Computed values

| formula | space group | case | method | remark | result | lab value |
|---|---|---|---|---|---|---|
| La2NiCu | Amm2 | - | WC | - | volume per atom 22 Å³/atom | - |
| TiRhCu2 | I4/mmm | +3% uniaxial strain along [100], other dimensions held | PBEsol | - | D(E) averaged from about 0.2 eV below to about 0.2 eV above E_F 0.434 states/eV per atom; average v_F 3.736 10⁵ m/s; ΔE vs. the undeformed cell 7.837 meV/atom; stress along the uniaxial loading direction (positive for tension) 7.396 GPa | - |
| Mg3Zn2S2Te3 | Imm2 | - | r2SCAN | - | volume per atom 27 Å³/atom | - |
| CsCaBiBr6 | P312 | - | r²SCAN0 | - | computed bandgap 5.4 eV | - |
| SiO2 (silicon(IV) oxide) | P1 | +1% uniaxial strain along [100] | B3LYP | - | computed min. direct gap 7.804 eV | unstrained SiO2 (P42/mnm): optical gap 8.75 eV (single crystal, 290 K, optical absorption threshold) |
| kawazulite (Bi2Te2Se) | - | - | PBE0 | - | computed min. direct gap 1.176 eV | band gap 0.3 eV |
| Ge2H6O2Se | Cmcm | on the lattice of Ge2H6O2S | HSE06+D3 | - | computed min. direct gap 3.876 eV; directionally averaged hole effective mass (harmonic mean) 1.359 m_0 | - |
| Sr3Mg3SeTeS4 | C2 | - | PBEsol | - | computed bandgap 1.8 eV | - |
| BaMg2LaFe | P4/mmm | +2% biaxial strain in the (001) plane, other dimensions held | AM05 | - | computed bandgap 0.0 eV | - |
| Pb2CdSnTe4 | P4/mmm | P4mm order with 57% unlike pairs | LDA | doubtful: it includes the strain energy of another functional's geometry | E_rel (reference: P4mm ordering, 29% unlike pairs) 5.806 meV/atom | - |
| SrMn2Al9 | P6/mmm | - | PET-OMat-S (machine-learned potential) | doubtful: it relaxed to a cell whose proportions differ from the given one's by over 8% | formation enthalpy -0.2 eV atom⁻¹ | - |
| ordered Mg0.2Hg0.4Zn0.4Te | C222_1 | - | PBEsol | doubtful: it relaxed to a cell whose proportions differ from the given one's by over 8% | electron band mass 0.04 m_0 | - |
| BaMoF6 | R-3 | +3.38% shear strain between [11-20] and [0001] | PBEsol | doubtful: the average over energy may be far from the value at the Fermi level itself, and can even change the other way | D(E) averaged from about 0.2 eV below to about 0.2 eV above E_F 0.987 states/eV per atom | - |
| Ca2GeS4 | P21/m | - | r2SCAN | - | directionally averaged hole effective mass (harmonic mean) 0.705 m_0 | - |
| ordered HfAuAl1.5Ga0.5 | Fmmm | - | PET-MAD-S 1.6 (machine-learned potential) | - | G_VRH 59.45 GPa; Hill Young's modulus E_H 152.0 GPa; VRH Poisson's ratio 0.279; longitudinal sound velocity v_l (polycrystalline) 4.177 km s⁻¹; v_t (polycrystal) 2.314 km s⁻¹; θ_D^el 299.3 K | - |
| TaVCo6 | Pmm2 | - | r2SCAN | doubtful | volume per atom 12 Å³/atom | - |
| hexagonal moly disilicide | - | - | BEEF-vdW | - | volume per atom 13 Å³/atom | MoSi2 (I4/mmm): volume 13.42 Å³/atom (diffraction) |
| AgZnNbO4 | I-4 | -1.5% biaxial strain in the (001) plane | LDA | - | electron band mass 0.64 m_0 | - |
| wurtzite aluminium nitride | P6_3mc | +3.38% shear strain between [11-20] and [1-100] | HSE06 | - | computed bandgap 5.6 eV | unstrained AlN (2H, P63mc): band gap 6.2 eV (300 K) |
| RuN3O3Br | P6_3mc | - | rVV10 | doubtful | directionally averaged hole effective mass (harmonic mean) 2.285 m_0 | - |
| VMn3Se6 | R-3 | -1.6% biaxial strain in the (0001) plane | r2SCAN | - | volume per atom 21 Å³/atom | - |
| MnCo2Ni | I-4m2 | - | PET-OMat-S (machine-learned potential) | - | formation enthalpy 0.0 eV atom⁻¹ | - |
| MgPbSSe | R3m | - | LDA | - | directionally averaged hole effective mass (harmonic mean) 0.279 m_0 | - |
| rhombohedral tetraaluminium tricarbide | R-3m | - | PBEsol | - | bulk elastic modulus 166 GPa | bulk modulus 233 GPa |